Simulation summary

Task: estimate the PET-MAD-S 1.6 (machine-learned potential) result for MgCdHgS3 [Imm2].
Answer: bulk elastic modulus 58 GPa

Q: What does GGA-PBEsol give for tetragonal AlNi4CuP [No. 123]?
A: The bulk elastic modulus is 196 GPa.

Task: estimate the PET-OMat-S (machine-learned potential) result for tetragonal Pb4CaSe5 [No. 87].
Answer: bulk elastic modulus 46 GPa

Q: What does PET-MAD-S 1.6 (machine-learned potential) give for tetragonal GaIn5Sb6 [No. 115]?
A: The bulk elastic modulus is 44 GPa.

Task: estimate the SevenNet-l3i5 (machine-learned potential) result for tetragonal Pd3Fe [No. 139].
Answer: bulk elastic modulus 170 GPa
Experimentally, Pd3Fe (atomically ordered cubic (Cu3Au type), Pm-3m) has a bulk modulus of 183 GPa (high-pressure powder neutron diffraction).

Q: What does rVV10 give for rhombohedral Ga2RaBr6 [No. 146]?
A: The bulk elastic modulus is 11 GPa.

Q: What does GGA-PBEsol give for orthorhombic Pd5Ni [No. 65]?
A: The bulk elastic modulus is 204 GPa.

Task: estimate the r²SCAN result for orthorhombic ordered Sn0.125Si0.875 [No. 25].
Answer: bulk elastic modulus 87 GPa

Task: estimate the GGA-PBEsol result for orthorhombic GaB2As2Sb [No. 44].
Answer: bulk elastic modulus 81 GPa

Task: estimate the PET-MAD-S 1.6 (machine-learned potential) result for rhombohedral Al2In3P4As [No. 160].
Answer: bulk elastic modulus 68 GPa

Task: estimate the GGA-PBEsol result for monoclinic ordered Co4Sn0.5Ge0.5 [No. 12].
Answer: bulk elastic modulus 162 GPa

Task: estimate the GGA-PBEsol result for tetragonal WHfSc2O [No. 123].
Answer: bulk elastic modulus 152 GPa

Q: What does GGA-PBEsol give for trigonal CsGeSbCl6 [No. 149]?
A: The bulk elastic modulus is 14 GPa.

Q: What does rVV10 give for triclinic H2AlI5 [No. 1]?
A: The bulk elastic modulus is 10 GPa.

Q: What does PET-OMAD-S (machine-learned potential) give for cubic FeSi (iron monosilicide) [No. 221] (under 12 GPa pressure)?
A: The bulk elastic modulus is 299 GPa.
Experiment gives FeSi (Pm-3m) a bulk modulus of 225 GPa (powder, experimental equation of state to 67 GPa).

Task: estimate the GGA-PBEsol result for trigonal Al9CuAg2 [No. 164].
Answer: bulk elastic modulus 94 GPa

Q: What does PET-OMAD-S (machine-learned potential) give for TaMo2Ga [P4/mmm]?
A: The bulk elastic modulus is 205 GPa.

Task: estimate the GGA-PBEsol result for rhombohedral RhInF6 [No. 148].
Answer: bulk elastic modulus 36 GPa

Q: What does HSE give for hexagonal TaLuN2 [No. 194]?
A: The bulk elastic modulus is 279 GPa.

Task: estimate the PET-OMAD-S+D3(BJ) (machine-learned potential) result for HfSe2Cl2 [P-1].
Answer: bulk elastic modulus 32 GPa

Q: What does PBE0 give for monoclinic Mg3O2Se [No. 9]?
A: The bulk elastic modulus is 86 GPa.

Task: estimate the GGA-PBEsol result for orthorhombic Pt8VNb [No. 65].
Answer: bulk elastic modulus 273 GPa

Task: estimate the PET-OMAD-S (machine-learned potential) result for trigonal Al3GaB2P6 [No. 156].
Answer: bulk elastic modulus 98 GPa

Task: estimate the SevenNet-l3i5 (machine-learned potential) result for Ga3Al2N4As [R3m] (remark: doubtful: it relaxed to a cell whose proportions differ from the given one's by over 8%).
Answer: bulk elastic modulus 118 GPa